Compound	Space group	System	measured	Method	Remark	Result
Co2PtNiSi4	Pm	-	-	MS2	doubtful: it includes the strain energy of another functional's geometry	formation energy -0.47 eV/atom
Bi3Te2Se	P3m1	S-on-Se substitution (3-fold site), 25% S-doped	-	PBE+D3(BJ)	-	lattice constant a 4.342 Å; lattice constant c 23.28 Å; mean distance from the doped site to its 3 nearest neighbours 2.822 Å; change in volume per atom -0.628 %
In2BiSbTe6	-	2D sheet	-	HSE	-	calculated band gap 0.38 eV
VTiHf2O8	P2/m	-	-	GGA-PBE	-	lattice constant a 4.711 Å; lattice constant b 3.132 Å; lattice constant c 9.425 Å
Zr4CN3	R-3m	-	-	GGA-PBE	-	density of states within about 0.4 eV of the Fermi level 0.304 states/eV per atom
MoW2NbSe8	Pmm2	neutral interstitial Nb, simulation box of 24 atoms	-	PBE+D3(BJ)	doubtful	density of states within about 0.4 eV of the Fermi level 0.426 states/eV per atom
scandium oxysulfide (Sc2O2S)	P63/mmc	neutral vacant O site, 30-atom simulation cell, with respect to the elemental phases	-	GGA-PBE	doubtful: it includes the strain energy of another functional's geometry	formation energy 5.74 eV
CuAl2	P-3m1	Ga-on-Al substitution, +2% biaxial strain in the (0001) plane (cubic {111}), 1 in 18 substituted	-	GGA-PBEsol	doubtful	substitution energy 0.07 eV
Sn2Ge3CSi4	Cm	-	-	MACE-MPA-0 (machine-learned potential)	-	volume 21.3 Å³/atom
ordered Sn0.5Si0.5O2(010) slab	Cmmm	13.0 Å slab	-	GGA-PBEsol	-	calculated band gap 1.37 eV
PbGaY(10-10) slab	P-62m	13.3 Å slab	-	GGA-PBEsol	doubtful	density of states within about 0.2 eV of the Fermi level 0.664 states/eV per atom
wurtzite CdTe	P63mc	-	CdTe (F-43m): volume = 34.01 Å³/atom (diffraction)	GGA-PBE	-	volume 35.9 Å³/atom
SnZrSrBaO6	Pmmm	-	-	GGA-PBEsol	-	density 6.281 g/cm³; mean distance to the nearest neighbour 2.226 Å; lattice constant a 4.143 Å; lattice constant b 5.813 Å; lattice constant c 5.828 Å; mean distance from Ba to its 12 nearest neighbours 2.929 Å
Ti2CN	P-3m1	(10-10) surface, 10.4 Å film	-	optB88-vdW	doubtful: it includes the strain energy of another functional's geometry	surface energy 2.71 J/m2
GaIn2As2Sb(100) slab	Imm2	8.8 Å slab	-	GGA-PBE	-	mean distance to the nearest neighbour 2.585 Å; distance between the film's outermost nuclei 7.326 Å; shortest distance between two atoms 2.469 Å
BiSb3Se6	-	2D sheet	-	GGA-PBEsol	-	ionization potential 5.48 eV
Al2GaCo2	P3m1	Si-on-Al substitution (6-fold site), sublattice concentration 1/12	-	DFT-LDA	doubtful: it includes the strain energy of another functional's geometry	substitution energy -0.49 eV
Hg2Cs2Sb2SeS5	Cm	-	-	DFT-LDA	doubtful: the cell and its end members may not have kept one structure	energy of mixing from CsHgSbSe3 and CsHgSbS3 in the Cmc21 structure 10.37 meV/atom
Ca4SiGe	P4/mmm	-	-	PBE0@PBE	-	calculated band gap 1.68 eV
D023 zirconium trialuminide(100) slab	I4/mmm	10.0 Å slab	-	r²SCAN	-	density of states within about 0.2 eV of the Fermi level 0.370 states/eV per atom
antimony trisulfide (Sb2S3)	Pnma	-	band gap = 1.63 eV (300 K, direct)	r²SCAN+D3(BJ)	-	calculated band gap 1.34 eV
Ti8C5	R-3m	N substituting for C (site 3 of 3), 1 in 10	-	GGA-PBEsol	-	density of states within about 0.4 eV of the Fermi level 0.467 states/eV per atom
TiGeSi2O8	C2	-	-	PBEsol+U	-	calculated band gap 4.37 eV
ordered Ge0.25Si0.75(11-20) slab	P3m1	7.8 Å thick hydrogen-passivated film	-	GGA-PBE	-	surface energy relative to the bulk and H2 molecules 0.178 J/m²
Sn3S2Te2Se2	-	2D sheet	-	PBE+D3	doubtful: it includes the strain energy of another functional's geometry	formation energy -0.22 eV/atom
In6Te3Se2S	Cm	-	-	PBE+D3(BJ)	-	mean spacing of the layers 13.27 Å
zinc chloride (ZnCl2)	R-3m	2D sheet, 2-layer	-	RPBE+D3(BJ)	-	ionization potential 7.80 eV
orthorhombic PtSi	Pnma	As substituting for Si, 1 in 16	-	PET-OMAD-S (machine-learned potential)	-	substitution energy 1.18 eV
PdSeS	Pca21	-	PdSeS (alloy, Pbca): band gap = 0.65 eV	revTPSS	-	calculated band gap 0.16 eV
titanium monosilicide (TiSi)	Cmmm	(100) face, 5.4 Å slab	-	GGA-PBEsol	-	work function 3.94 eV
AlInO3(11-20) slab	R3c	10.3 Å slab	-	vdW-DF	-	electron affinity 4.75 eV
Cd4SeTe3	Pmm2	Cl substituting for Se, 1 in 4	-	GGA-PBEsol	-	calculated widest gap near the Fermi level 0.411 eV; calculated gap between filled and empty levels 0.000 eV